Computed values

We ran HSE06 on Ti6Ga2O (P-3m1) (remark: without LO-TO splitting) and found that its highest zone-center phonon is 482 cm⁻¹.
When ScCoC2 (Amm2) is calculated with HSE06 (remark: without LO-TO splitting), the highest zone-center phonon is 1423 cm⁻¹.
When Y3Co2Ga (P4/mmm) is calculated with PBEsol (remark: without LO-TO splitting), the highest zone-center phonon is 200 cm⁻¹.
We ran PBEsol on 3R-AgInO2 (-1% [11-20] uniaxial strain) (remark: without LO-TO splitting) and found that its highest zone-center phonon is 602 cm⁻¹. As measured, unstrained AgInO2 (3-layer polytype, R-3m) has a highest zone-centre phonon of 614 cm⁻¹ (powder, Raman).
We ran PBEsol on Fr2Na3I2Br3 (C2/m) (remark: without LO-TO splitting) and found that its highest zone-center phonon is 171 cm⁻¹.
We ran PBEsol on MgIn3O (Pm-3m) (remark: without LO-TO splitting) and found that its highest zone-center phonon is 140 cm⁻¹.
When BaZnH2O2At2 (Cm) is calculated with r2SCAN (remark: without LO-TO splitting), the highest zone-center phonon is 3743 cm⁻¹.
We ran PET-OMat-S (machine-learned potential) on Cu4SnPbS6 (Cm) (remark: without LO-TO splitting) and found that its highest zone-center phonon is 307 cm⁻¹.
When Zn4SSeTe2 (Cm) (+3% [010] uniaxial strain) is calculated with PET-OMat-S (machine-learned potential) (remark: without LO-TO splitting), the highest zone-center phonon is 276 cm⁻¹.
We ran r2SCAN on Cr2Ta2C3 (C2/m) ((010) plane strained biaxially by +3%, remaining dimensions unchanged) (remark: without LO-TO splitting) and found that its highest zone-center phonon is 684 cm⁻¹.
When lonsdaleite Ge (applied [0001]–[11-20] shear of +3%) is calculated with MACE-MPA-0+D3(BJ) (machine-learned potential) (remark: without LO-TO splitting), the highest zone-center phonon is 285 cm⁻¹. When unstrained Ge (4-layer polytype, P63/mmc) is measured, the highest zone-centre phonon is 299 cm⁻¹ (powder, Raman).
We ran PET-OMat-S (machine-learned potential) on TiPdGe (P-62m) (+1% [11-20] uniaxial strain) (remark: without LO-TO splitting) and found that its highest zone-center phonon is 243 cm⁻¹.